1. fcc cobalt metal: MEAM (force field) polycrystalline longitudinal sound velocity 5.946 km s⁻¹, speed of sound (shear waves, polycrystal) 3.162 km s⁻¹, Debye characteristic temperature from elastic data 472.1 K [observed: Debye temperature = 410 K (cubic); Co (P63/mmc): longitudinal speed of sound = 5.73 km/s (polycrystal), transverse speed of sound = 3000 m/s]
2. ordered AlIn0.5Ga1.5As2N (Cm): GGA-PBEsol polycrystalline longitudinal sound velocity 5.478 km s⁻¹, speed of sound (shear waves, polycrystal) 3.036 km s⁻¹, Debye characteristic temperature from elastic data 379.1 K
3. rock-salt scandium mononitride: SevenNet-0 (machine-learned potential) polycrystalline longitudinal sound velocity 8.560 km s⁻¹, speed of sound (shear waves, polycrystal) 4.848 km s⁻¹, Debye characteristic temperature from elastic data 711.5 K [observed: Debye temperature = 721 K]
4. Sn4Si3Ge5 (Cm): GFN1-xTB (tight binding) polycrystalline longitudinal sound velocity 4.568 km s⁻¹, speed of sound (shear waves, polycrystal) 2.291 km s⁻¹, Debye characteristic temperature from elastic data 257.8 K
5. ordered GaP0.8As0.2 (Cm): GGA-PBEsol polycrystalline longitudinal sound velocity 5.822 km s⁻¹, speed of sound (shear waves, polycrystal) 3.399 km s⁻¹, Debye characteristic temperature from elastic data 409.5 K
6. AgTe3 (Im-3m): PET-OMAD-S (machine-learned potential) polycrystalline longitudinal sound velocity 3.386 km s⁻¹, speed of sound (shear waves, polycrystal) 1.656 km s⁻¹, Debye characteristic temperature from elastic data 183.7 K
7. InGaAl4As4Sb2 (Cm): PET-OMat-S+D3(BJ) (machine-learned potential) polycrystalline longitudinal sound velocity 4.819 km s⁻¹, speed of sound (shear waves, polycrystal) 2.679 km s⁻¹, Debye characteristic temperature from elastic data 301.6 K
8. zinc-blende cadmium(II) telluride: DFT-LDA polycrystalline longitudinal sound velocity 3.318 km s⁻¹, speed of sound (shear waves, polycrystal) 1.591 km s⁻¹, Debye characteristic temperature from elastic data 166.2 K [observed: longitudinal speed of sound = 3.4 km/s (zincblende, 300 K), transverse speed of sound = 1.7 km/s (zincblende, 300 K), Debye temperature = 160 K (cubic)]
9. PbF2 (Fm-3m): GGA-PBE polycrystalline longitudinal sound velocity 3.693 km s⁻¹, speed of sound (shear waves, polycrystal) 1.593 km s⁻¹, Debye characteristic temperature from elastic data 205.8 K [observed: longitudinal speed of sound = 3.431 km/s (fluorite, single crystal, 300 K, Hill average of single-crystal constants, ultrasonic pulse), transverse speed of sound = 1.717 km/s (fluorite, 300 K, Hill average of single-crystal elastic constants, ultrasonic pulse), Debye temperature = 221.2 K (fluorite, single crystal, 300 K, from elastic constants, from Hill average velocities, ultrasonic pulse)]
10. In2Al5GaAs5N3 (Pm): PET-MAD-S 1.6 (machine-learned potential) polycrystalline longitudinal sound velocity 5.658 km s⁻¹, speed of sound (shear waves, polycrystal) 3.160 km s⁻¹, Debye characteristic temperature from elastic data 396.4 K
11. ordered Al0.25In0.75P0.5As0.25Sb0.25 (Pmm2): GGA-PBEsol polycrystalline longitudinal sound velocity 4.527 km s⁻¹, speed of sound (shear waves, polycrystal) 2.462 km s⁻¹, Debye characteristic temperature from elastic data 273.2 K
12. Si6SnGe5 (P31m): SevenNet-l3i5 (machine-learned potential) polycrystalline longitudinal sound velocity 5.208 km s⁻¹, speed of sound (shear waves, polycrystal) 2.889 km s⁻¹, Debye characteristic temperature from elastic data 337.6 K
13. CaY2Te2Se2 (P2/m): GGA-PBEsol polycrystalline longitudinal sound velocity 3.859 km s⁻¹, speed of sound (shear waves, polycrystal) 2.280 km s⁻¹, Debye characteristic temperature from elastic data 240.7 K
14. SnSi2Ge3 (Cmc21): PET-OMAD-S (machine-learned potential) polycrystalline longitudinal sound velocity 4.966 km s⁻¹, speed of sound (shear waves, polycrystal) 2.809 km s⁻¹, Debye characteristic temperature from elastic data 325.7 K
15. ordered AlSb0.2P0.2As0.6 (Cm): PET-MAD-S 1.6 (machine-learned potential) polycrystalline longitudinal sound velocity 5.689 km s⁻¹, speed of sound (shear waves, polycrystal) 3.269 km s⁻¹, Debye characteristic temperature from elastic data 376.8 K
16. nantokite (cuprous chloride): PET-OMAD-S+D3(BJ) (machine-learned potential) polycrystalline longitudinal sound velocity 4.148 km s⁻¹, speed of sound (shear waves, polycrystal) 1.230 km s⁻¹, Debye characteristic temperature from elastic data 159.6 K [observed: longitudinal speed of sound = 3.512 km/s (zincblende, Hill average from single-crystal stiffnesses, ultrasonic pulse), transverse speed of sound = 1.456 km/s (zincblende, Hill average from single-crystal stiffnesses, ultrasonic pulse), Debye temperature = 179 K]